DFT results

Within PBEsol, MnRu2Sn (P4/mmm, #123) is found to have a volume of 15 Å³/atom.
W2GaC (R3m, #160) ((0001) biaxial strain, ε = -1.2%) was studied in PBEsol, where its volume equals 13 Å³/atom.
Within r2SCAN, HfHgTe2 (R-3m, #166) is found to have a volume of 38 Å³/atom.
Within MS1, RuPt (P4/nmm, #129) is found to have a volume of 14 Å³/atom.
Ag2GaAlO4 (I-4, #82) was studied in LDA, where its volume equals 13 Å³/atom.
Within r2SCAN+D3(BJ), LaFBr2 (P6_3/mmc, #194) (ε_[11-20] = +0.75%, uniaxial) is found to have a volume of 27 Å³/atom.
CaLaRhCu (Amm2, #38) was studied in r2SCAN, where its volume equals 23 Å³/atom.
Within r2SCAN, K2GeAs2 (Ibam, #72) is found to have a volume of 31 Å³/atom. Experimentally, K2GeAs2 (Ibam) has a volume of 30.58 Å³/atom (diffraction).
Cd2HgZnSe4 (R3m, #160) was studied in r2SCAN, where its volume equals 27 Å³/atom.
MgZn3STe3 (Pm, #6) was studied in r2SCAN, where its volume equals 27 Å³/atom.
Within N12, NaAgAl2S4 (I-4, #82) is found to have a volume of 21 Å³/atom.
ZrVRu2 (P4/mmm, #123) was studied in HSE06, where its volume equals 15 Å³/atom.
Ir2SnPb3 (Pn-3m, #224) was studied in PET-OMAD-S+D3(BJ) (machine-learned potential), where its volume equals 22 Å³/atom.
Within HSE06, MnFeAuAl3 (I4/mmm, #139) (remark: doubtful: it relaxed to a cell whose proportions differ from the given one's by over 8%) is found to have a volume of 15 Å³/atom.
LiZnH3 (R-3c, #167) was studied in PBEsol, where its volume equals 9 Å³/atom.
Sc2HfC2 (Immm) was studied in r2SCAN, where its volume equals 15 Å³/atom.
Y2Ag5PtP2 (Fmm2, #42) was studied in r2SCAN, where its volume equals 19 Å³/atom.
Within HSE06, HfFe5 (F-43m, #216) (ε_[110] = +1.2%, uniaxial) is found to have a volume of 14 Å³/atom.
Within AM05, NaAuCdS2 (P3m1) is found to have a volume of 22 Å³/atom.
Within mBEEF, Mg2AuAg (P4/mmm) is found to have a volume of 17 Å³/atom.
Within WC, GaAlIn2SbAs3 (Pmm2) is found to have a volume of 27 Å³/atom.
GaAl2N3 (Imm2, #44) (under 3 GPa) was studied in r2SCAN, where its volume equals 11 Å³/atom.
Within LDA, Cs3BS3 (P6_3/m, #176) is found to have a volume of 47 Å³/atom. Measurements on Cs3BS3 (P21/c) find a volume of 33.02 Å³/atom (diffraction).
Within HSE06, Ti2Cu (I4/mmm, #139) is found to have a volume of 15 Å³/atom.
CsCuC2 (P42/mmc) (+0.75% uniaxial strain along [110]) was studied in MS-B86bl, where its volume equals 30 Å³/atom.
CdZn3O4 (P-4m2, #115) (ε_[001] = -1%, uniaxial) was studied in r2SCAN, where its volume equals 13 Å³/atom.
Within PBEsol, Hf3NbCN3 (P4/mmm, #123) is found to have a volume of 11 Å³/atom.
NaErPoTe (R-3m, #166) was studied in PBEsol (remark: not the ground state), where its volume equals 32 Å³/atom.
MgAgZn2Se4 (I-42m, #121) was studied in r2SCAN+SOC, where its volume equals 24 Å³/atom.
Bi2S2BrI (Pmm2, #25) was studied in optB88-vdW (remark: doubtful: it relaxed to a cell whose proportions differ from the given one's by over 8%), where its volume equals 33 Å³/atom.
Within PBEsol, Ta2Pd3 (Fmmm, #69) is found to have a volume of 16 Å³/atom.
lanthanum yttrium oxide (P-3m1, #164) (under 2.5 GPa) was studied in r2SCAN, where its volume equals 15 Å³/atom.